Mn2P (I4/mcm) was studied in PET-OMAD-S (machine-learned potential), where its average volume per atom equals 10.5 Å³/atom. In the lab, Mn2P (P-62m) shows a volume of 12.26 Å³/atom (diffraction).

Within HSE06+BSE, RbK2ReO4 (I-4) (biaxial ε∥ = +1.6%, (001) plane) is found to have an electron–hole binding energy of the lowest direct excitonic state of 2.716 eV.

Nb2Fe3Co (R-3m) was studied in DFT-HSE06, where its magnetic moment equals 1.81 Bohr magnetons per atom.

RuPt3 (P4/mmm) was studied in WC, where its mean density of states in a window of roughly ±0.2 eV centred on EF equals 1.347 states/eV per atom.

Within DFT-r2SCAN, CrC (Fm-3m) is found to have an average volume per atom of 8.9 Å³/atom.

La2ScSbTe6 (Cm) was studied in r2SCAN+D3(BJ) (remark: doubtful), where its direction-averaged hole mass mh (harmonic mean) equals 1.026 mₑ.

Within DFT-HSE06, TaAgZnIn (P4mm) is found to have a theoretical energy band gap of 0.00 eV.

Within PET-MAD-S 1.6 (machine-learned potential), Ga3BP4 (R3m) (uniaxial [0001] strain of -2%) is found to have an elastic strain energy of 4.560 meV per atom and a uniaxial stress (+ tensile, − compressive) of -4.047 GPa.

TlTeS (P1) (+2.25% biaxial strain in the (001) plane) was studied in DFT-PBEsol, where its average volume per atom equals 29.4 Å³/atom.

AlB2PAs2 (Imm2) was studied in DFT-HSE06, where its theoretical Eg (direct) equals 2.043 eV and its direction-averaged hole mass mh (harmonic mean) equals 0.267 mₑ.

Bi2OS2 (Cmc21) was studied in DFT (LDA), where its E_form equals -0.84 eV atom⁻¹.

LiFeF6 (P312) was studied in DFT-HSE06 (remark: doubtful: two programs disagree under PBEsol), where its largest single-site spin moment (m_max) equals 2.601 μ_B.

Within DFT-HSE06, Cd2Pb2SeTe3 (P3m1) (using the Cd2Hg2SeTe3 cell parameters) is found to have a theoretical Eg (direct) of 1.970 eV.

SbSBr (C2/m) (at 4 gigapascals) was studied in MACE-MPA-0+D3(BJ) (machine-learned potential), where its minimum optical phonon frequency ω_min at the Γ point (imaginary modes negative) equals 63.72 cm^-1.

Within DFT-PBEsol, Zn2CdHgS3Se (Pm) (+2.4% biaxial strain in the (001) plane, other dimensions held) is found to have a minimum optical phonon frequency ω_min at the Γ point (imaginary modes negative) of 31.51 cm^-1.

Within PET-OMat-S (machine-learned potential), Cu4SnGeS6 (Cm) (biaxial ε∥ = +1%, (100) plane) is found to have an average volume per atom of 19.9 Å³/atom.